Formula; Symmetry; Case; Functional; Remark; Result; observed
HfTaTi2Se8; #8; neutral selenium vacancy (V_{Se}) (site 4 of 8), 36-atom supercell, elemental reference states; HSE06+D3(BJ); doubtful: it includes the strain energy of another functional's geometry; formation enthalpy 2.85 eV; -
Cu2ZnIn2S5; P1; Hg substituting for In (site 1 of 2), 1 in 8; r2SCAN+D3(BJ)-ATM+SOC; -; "theoretical maximum gap around the Fermi energy 0.458 eV; theoretical gap between the highest occupied and lowest unoccupied levels 0.000 eV"; -
NbVO5; #129; (1 0 0)-oriented surface, 13.5 Å slab; SevenNet-l3i5+D3(BJ) (machine-learned potential); -; specific surface energy 0.73 J m⁻²; -
TaW5As6; #38; -; r2SCAN; -; average distance between Ta and its 5 nearest neighbours 2.589 angstrom; -
rhombohedral silver fulminate (AgNCO); -; -; r2SCAN+D3(BJ); -; "theoretical maximum gap around the Fermi energy 3.318 eV; theoretical gap between the highest occupied and lowest unoccupied levels 3.318 eV"; -
K2H2MnOF5; P21/m; neutral O vacancy, 44-atom cell; revPBE0; "not the ground state; doubtful"; theoretical maximum gap around the Fermi energy 3.987 eV; -
Hf2Sb; #69; -; r2SCAN; -; atomic volume 21.8 Å^3/atom; -
MnFeGa12; #38; neutral gallium vacancy (V_{Ga}) (next to 1 Fe, 9 Ga and 1 Mn), 28-atom host supercell; r2SCAN+SOC; doubtful: a label or description may not fit the structure that was computed; D(E) averaged from about 0.4 eV below to about 0.4 eV above E_F 0.335 states/eV per atom; -
Hf2Te3; #148; -; HSE06; doubtful: it includes the strain energy of another functional's geometry; E_form -0.91 eV atom⁻¹; -
Sn3AsTe2; -; slab model of the (110) surface, roughly 12 angstroms thick, using the ordered phase's crystallographic axes, outermost tin atoms replaced by titanium; PBEsol; -; "spin polarisation of the electronic states near the Fermi level 77.80 %; maximum local spin moment 1.169 μB"; -
Ca3AuSn3Ge2; P31m; neutral Ge vacancy, 27-atom cell; r2SCAN+SOC; -; D(E) averaged from about 0.4 eV below to about 0.4 eV above E_F 0.363 states/eV per atom; -
CuAu-ordered copper indium sulfide; #115; -; HSE06; -; E_form -0.64 eV atom⁻¹; CuInS2 (I-42d): formation enthalpy = -221.7 kJ/mol
Ca3MgIn; #63; -; PET-OMAD-S (machine-learned potential); -; "VRH shear modulus G 16.75 GPa; aggregate Young's modulus Y (VRH) 41.47 GPa; ν_VRH 0.238; polycrystalline longitudinal sound velocity 4.166 km/s; isotropic aggregate V_S 2.442 km/s; elastic-constant Debye temperature T_D 257.5 K"; -
PbSnS2; #164; (10-10)-oriented surface, 4.7 Å slab; HSE06; -; electron affinity χ 3.80 eV; -
Pt5Zn4Ga; #123; (1 0 1)-oriented surface, 8.4 Å slab; HSE06; doubtful: it includes the strain energy of another functional's geometry; specific surface energy 1.68 J m⁻²; -
CaCoF4; #88; -; HSEsol; -; maximum local spin moment 2.683 μB; -